Task: estimate the PBEsol result for GaSe2 (P1) (remark: doubtful: this method may have relaxed the cell to another structure than the given one).
Answer: G$_H$ 19.68 GPa and E$_{VRH}$ 47.53 GPa

Q: What does LDA give for Rb$_3$ClBr$_2$ (P$\bar{3}$m1, no. 164)?
A: The G$_H$ is 8.77 GPa, the E$_{VRH}$ is 22.92 GPa, the C11 is 31.76 GPa, the C12 is 11.31 GPa and the C13 is 16.80 GPa.

Q: What does SevenNet-l3i5 (machine-learned potential) give for LuZr$_4$TiGe$_4$ (P4/m, no. 83)?
A: The G$_H$ is 47.15 GPa, the E$_{VRH}$ is 125.3 GPa, the C11 is 184.2 GPa, the C12 is 91.56 GPa, the C13 is 95.05 GPa and the C33 is 165.8 GPa.

Task: estimate the PET-MAD-S 1.6+D3(BJ) (machine-learned potential) result for C$_{26}$H$_{12}$Se$_8$ (P$\bar{1}$, no. 2).
Answer: G$_H$ 3.87 GPa, E$_{VRH}$ 10.29 GPa and VRH Poisson's ratio 0.330

Task: estimate the PET-MAD-S 1.6 (machine-learned potential) result for ordered ZnGa$_{0.5}$Al$_{0.5}$ (C2/m, no. 12).
Answer: G$_H$ 20.46 GPa, E$_{VRH}$ 55.83 GPa, VRH Poisson's ratio 0.364, polycrystalline longitudinal elastic wave velocity v$_l$ 3.965 km/s, polycrystalline transverse sound velocity 1.832 km/s and elastic Debye temperature θ$_D$ 246.5 K

Q: What does SevenNet-l3i5+D3(BJ) (machine-learned potential) give for BaNa$_2$GeSSe$_3$ (P1, no. 1)?
A: The G$_H$ is 14.07 GPa, the E$_{VRH}$ is 35.69 GPa, the VRH Poisson's ratio is 0.269, the polycrystalline longitudinal elastic wave velocity v$_l$ is 3.240 km/s, the polycrystalline transverse sound velocity is 1.822 km/s and the elastic Debye temperature θ$_D$ is 204.5 K.

Task: estimate the PET-OMAD-S (machine-learned potential) result for B$_4$NP$_2$As (Pm, no. 6).
Answer: G$_H$ 138.6 GPa, E$_{VRH}$ 329.8 GPa, VRH Poisson's ratio 0.190, calculated Vickers hardness (empirical relation) 20.93 GPa, polycrystalline longitudinal elastic wave velocity v$_l$ 9.704 km/s and polycrystalline transverse sound velocity 6.006 km/s

Task: estimate the SevenNet-l3i5 (machine-learned potential) result for RbKNaSb (P$\bar{6}$m2, no. 187).
Answer: G$_H$ 7.18 GPa, E$_{VRH}$ 18.33 GPa, C11 25.87 GPa, C12 11.69 GPa, C13 7.34 GPa and C33 20.32 GPa

Q: What does MACE-MPA-0 (machine-learned potential) give for NaCl-type ZnTe?
A: The G$_H$ is 22.20 GPa, the E$_{VRH}$ is 57.59 GPa, the C11 is 80.15 GPa, the C12 is 30.82 GPa, the C44 is 20.69 GPa and the VRH Poisson's ratio is 0.297.
Measurements on ZnTe (F-43m) find a shear modulus of 23.4 GPa and a Poisson's ratio of 0.3. Measurements on ZnTe (zincblende, F-43m) find a Young's modulus of 64 GPa (isotropic polycrystal average).

Q: What does LDA give for LiCuSe (P6$_3$/mmc, no. 194) (remark: doubtful: it relaxed to a cell whose proportions differ from the given one's by over 8%)?
A: The G$_H$ is 19.13 GPa, the E$_{VRH}$ is 51.83 GPa, the C11 is 143.9 GPa, the C12 is 101.1 GPa, the C13 is 36.58 GPa and the C33 is 43.84 GPa.

Task: estimate the MACE-MPA-0+D3(BJ) (machine-learned potential) result for ordered SnTe$_{0.25}$S$_{1.75}$ (P3m1, no. 156).
Answer: G$_H$ 22.24 GPa, E$_{VRH}$ 55.38 GPa, C11 118.2 GPa, C12 41.85 GPa, C13 11.97 GPa and C33 32.70 GPa

Q: What does Hartree-Fock give for FrRbMnF$_5$ (Pmmm, no. 47)?
A: The G$_H$ is 10.31 GPa, the E$_{VRH}$ is 26.40 GPa, the largest single-site spin moment (m$_{max}$) is 3.629 μB, the VRH Poisson's ratio is 0.281, the polycrystalline longitudinal elastic wave velocity v$_l$ is 2.862 km/s and the polycrystalline transverse sound velocity is 1.581 km/s.

Task: estimate the PET-OMat-S (machine-learned potential) result for Al3NiRu (P3m1).
Answer: G$_H$ 66.12 GPa, E$_{VRH}$ 170.8 GPa, C11 216.9 GPa, C12 95.03 GPa, C13 84.33 GPa and C33 272.5 GPa

Q: What does MACE-MPA-0 (machine-learned potential) give for Co$_5$PdGe$_3$ (Amm2, no. 38)?
A: The G$_H$ is 61.37 GPa, the E$_{VRH}$ is 164.1 GPa, the VRH Poisson's ratio is 0.337, the polycrystalline longitudinal elastic wave velocity v$_l$ is 5.266 km/s, the polycrystalline transverse sound velocity is 2.613 km/s and the elastic Debye temperature θ$_D$ is 374.2 K.

Q: What does CHGNet 0.3.0 (machine-learned potential) give for ZnZrF$_6$ (R$\bar{3}$m, no. 166) (on the lattice of CdZrF6)?
A: The G$_H$ is 21.80 GPa, the E$_{VRH}$ is 59.02 GPa, the VRH Poisson's ratio is 0.353, the polycrystalline longitudinal elastic wave velocity v$_l$ is 5.589 km/s, the polycrystalline transverse sound velocity is 2.660 km/s and the elastic Debye temperature θ$_D$ is 338.5 K.

Q: What does PET-MAD-S 1.6 (machine-learned potential) give for HgSiSbAs (I2$_1$2$_1$2$_1$, no. 24)?
A: The G$_H$ is 27.19 GPa, the E$_{VRH}$ is 70.50 GPa, the VRH Poisson's ratio is 0.296, the polycrystalline longitudinal elastic wave velocity v$_l$ is 3.803 km/s, the polycrystalline transverse sound velocity is 2.046 km/s and the elastic Debye temperature θ$_D$ is 226.2 K.

Q: What does r2SCAN+D3(BJ) give for C$_6$H$_{18}$B$_3$Cl$_6$N$_3$Si$_3$ (R3c, no. 161)?
A: The G$_H$ is 4.98 GPa, the E$_{VRH}$ is 12.74 GPa, the C11 is 19.29 GPa, the C12 is 7.47 GPa and the C13 is 5.13 GPa.

Q: What does optB86b-vdW give for VN (I4$_1$md, no. 109)?
A: The G$_H$ is 283.0 GPa, the E$_{VRH}$ is 668.2 GPa, the C11 is 802.1 GPa, the C12 is 141.6 GPa, the C13 is 145.8 GPa and the C33 is 676.4 GPa.
Experimentally, VN (Fm-3m) has a shear modulus of 159 GPa (isotropic average). Experimentally, VN (cubic, Fm-3m) has a Young's modulus of 380 GPa (298 K).

Q: What does PET-OMat-S (machine-learned potential) give for VRe$_7$ (P4/mmm, no. 123)?
A: The G$_H$ is 98.95 GPa, the E$_{VRH}$ is 269.3 GPa, the C11 is 486.3 GPa, the C12 is 203.0 GPa, the C13 is 287.4 GPa and the C33 is 372.6 GPa.

Q: What does PBEsol give for CaNiO (P4$_2$/mmc, no. 131) (on the lattice of CaNiN)?
A: The G$_H$ is 50.70 GPa, the E$_{VRH}$ is 131.3 GPa, the C11 is 321.5 GPa, the C12 is 65.67 GPa, the C33 is 122.6 GPa and the C44 is 34.44 GPa.

Q: What does SevenNet-0 (machine-learned potential) give for TiTa$_2$W$_6$ (P$\bar{3}$1m, no. 162)?
A: The G$_H$ is 47.88 GPa, the E$_{VRH}$ is 135.7 GPa, the C11 is 330.9 GPa, the C12 is 240.6 GPa, the C13 is 225.6 GPa and the C33 is 409.8 GPa.

Q: What does MACE-MPA-0 (machine-learned potential) give for TiC (P$\bar{6}$m2, no. 187) (on the lattice of WC)?
A: The G$_H$ is 54.18 GPa, the E$_{VRH}$ is 152.7 GPa, the C11 is 376.1 GPa, the C12 is 265.6 GPa, the C13 is 180.8 GPa and the C33 is 526.1 GPa.
Measurements on unstrained TiC (Fm-3m) find a shear modulus of 193 GPa (298 K). Measurements on unstrained TiC (rocksalt, Fm-3m) find a Young's modulus of 430 GPa.

Q: What does MACE-MPA-0 (machine-learned potential) give for NpBi (Fm-3m) (remark: doubtful: the cell is unstable against strain in DFT)?
A: The G$_H$ is 29.16 GPa, the E$_{VRH}$ is 73.48 GPa, the C11 is 135.7 GPa, the C12 is 8.66 GPa, the C44 is 16.27 GPa and the VRH Poisson's ratio is 0.260.

Q: What does PET-OMat-S (machine-learned potential) give for Mn$_2$Au$_3$Al (P4mm, no. 99)?
A: The G$_H$ is 20.84 GPa, the E$_{VRH}$ is 58.69 GPa, the C11 is 107.7 GPa, the C12 is 106.1 GPa, the C13 is 89.76 GPa and the C33 is 194.7 GPa.

Q: What does PET-OMat-S (machine-learned potential) give for Mg$_3$CdHf$_4$Au$_6$ (Pm, no. 6)?
A: The G$_H$ is 25.98 GPa, the E$_{VRH}$ is 71.72 GPa, the VRH Poisson's ratio is 0.380, the polycrystalline longitudinal elastic wave velocity v$_l$ is 3.337 km/s, the polycrystalline transverse sound velocity is 1.467 km/s and the elastic Debye temperature θ$_D$ is 180.3 K.

Task: estimate the PET-OMat-S (machine-learned potential) result for Ni6Cu2Zn (Fmmm).
Answer: G$_H$ 74.33 GPa, E$_{VRH}$ 195.3 GPa, VRH Poisson's ratio 0.314, polycrystalline longitudinal elastic wave velocity v$_l$ 5.526 km/s, polycrystalline transverse sound velocity 2.880 km/s and elastic Debye temperature θ$_D$ 428.6 K

Q: What does MACE-MPA-0 (machine-learned potential) give for CdZrSi$_2$O$_7$ (C2, no. 5)?
A: The G$_H$ is 38.06 GPa, the E$_{VRH}$ is 104.4 GPa, the VRH Poisson's ratio is 0.372, the polycrystalline longitudinal elastic wave velocity v$_l$ is 6.527 km/s, the polycrystalline transverse sound velocity is 2.951 km/s and the elastic Debye temperature θ$_D$ is 423.1 K.

Q: What does MACE-MPA-0 (machine-learned potential) give for Ca$_2$CrAs$_3$ (P$\bar{1}$, no. 2)?
A: The G$_H$ is 14.29 GPa, the E$_{VRH}$ is 37.63 GPa, the VRH Poisson's ratio is 0.317, the polycrystalline longitudinal elastic wave velocity v$_l$ is 3.534 km/s, the polycrystalline transverse sound velocity is 1.829 km/s and the elastic Debye temperature θ$_D$ is 213.9 K.

Task: estimate the PBEsol result for Sr2ZrTiO6 (C2/m).
Answer: G$_H$ 65.05 GPa, E$_{VRH}$ 173.1 GPa, VRH Poisson's ratio 0.330, polycrystalline longitudinal elastic wave velocity v$_l$ 6.924 km/s and polycrystalline transverse sound velocity 3.485 km/s

Task: estimate the MACE-MPA-0 (machine-learned potential) result for TaNbNiAl$_5$ (Pmm2, no. 25).
Answer: G$_H$ 85.73 GPa, E$_{VRH}$ 217.5 GPa, VRH Poisson's ratio 0.268, polycrystalline longitudinal elastic wave velocity v$_l$ 6.526 km/s, polycrystalline transverse sound velocity 3.673 km/s and elastic Debye temperature θ$_D$ 490.4 K

Q: What does MACE-MPA-0 (machine-learned potential) give for Ca$_2$Pd$_3$AgSn$_4$ (P$\bar{4}$m2, no. 115)?
A: The G$_H$ is 10.50 GPa, the E$_{VRH}$ is 29.90 GPa, the C11 is 82.91 GPa, the C12 is 46.07 GPa, the C13 is 64.80 GPa and the C33 is 84.36 GPa.

Q: What does PET-OMat-S (machine-learned potential) give for MgTiCuGa (Pmmm)?
A: The G$_H$ is 45.99 GPa, the E$_{VRH}$ is 117.7 GPa, the VRH Poisson's ratio is 0.280, the polycrystalline longitudinal elastic wave velocity v$_l$ is 5.270 km/s, the polycrystalline transverse sound velocity is 2.915 km/s and the elastic Debye temperature θ$_D$ is 385.7 K.